Computed values

LiOH (P4/nmm)
functional: PET-OMAD-S+D3(BJ) (machine-learned potential)
volume: 8.1 Å³ per atom
observed: volume 9.08 Å³/atom (diffraction)

ordered Hf₀.₅Zr₀.₅O₂ (I-4m2)
functional: optB88-vdW
volume: 14.4 Å³ per atom

ZnCoO₂ (P3m1), collinear AFM, moments changing sign from one (10-10) plane to the next
functional: PBE
volume: 12.2 Å³ per atom

TiCoZn2 (P4/mmm)
functional: PBEsol
volume: 13.0 Å³ per atom

ordered W₀.₇₅Mo₀.₂₅Te₂ (Pm), +2% isotropic strain within the (001) plane
functional: PBE+D3(BJ)
volume: 25.0 Å³ per atom

Zn₂CdO₃ (P3m1)
functional: MACE-MPA-0 (machine-learned potential)
volume: 13.8 Å³ per atom

WZrGe₂Si₂ (Amm2)
functional: PET-OMat-S (machine-learned potential)
volume: 15.9 Å³ per atom

Co₆Ca₄O₁₃ (Fmm2)
functional: PBE+U
volume: 16.1 Å³ per atom

ordered In₀.₅Ga₀.₅AlO₃ (Cm), -3% isotropic strain within the (010) plane
functional: PBEsol
volume: 10.4 Å³ per atom

CaMgCl4 (P-3m1)
functional: r²SCAN+rVV10
volume: 24.7 Å³ per atom

ordered W₀.₅Mo₀.₅N (C2/m)
functional: MACE-MPA-0 (machine-learned potential)
volume: 9.9 Å³ per atom

Ti₂CSi (R-3m), -0.8% isotropic strain within the (0001) plane
functional: SevenNet-l3i5 (machine-learned potential)
volume: 12.8 Å³ per atom